With PBE+D3(BJ), we obtain for In₂SeS [P3̄m1] a calculated E_gap of 0.55 eV.

Calculations on a free-standing 2D crystal of Fe₄Se₃S with WC (remark: doubtful) yield a calculated E_gap of 0.00 eV.

With DFT-PBEsol, we obtain for HfGe₂SiO₈ [P2/m] a calculated E_gap of 1.85 eV.

Calculations on a free-standing 2D crystal of beta-InSe (1 layer) with rev-vdW-DF2 yield a calculated E_gap of 1.55 eV. In the lab, bulk InSe (P63/mmc) shows a band gap of 1.28 eV.

Calculations on YBiCl6 [P4/mmm] with DFT (LDA) yield a calculated E_gap of 2.42 eV.

With hybrid DFT (HSE06), we obtain for GaN a calculated E_gap of 2.94 eV. In the lab, it shows a band gap of 3.45 eV (hexagonal).

With hybrid DFT (HSE06), we obtain for the cubic SrF₂ (311) surface [Fm3̄m] (13.9 Å film) (remark: doubtful: the cell's symmetry or starting geometry may have kept it from a lower structure) a calculated E_gap of 7.00 eV.

Calculations on the (110) surface of InGa2N3 [Cmc21] (9.9 Å film) with PBEsol+D3(BJ) yield a calculated E_gap of 1.03 eV.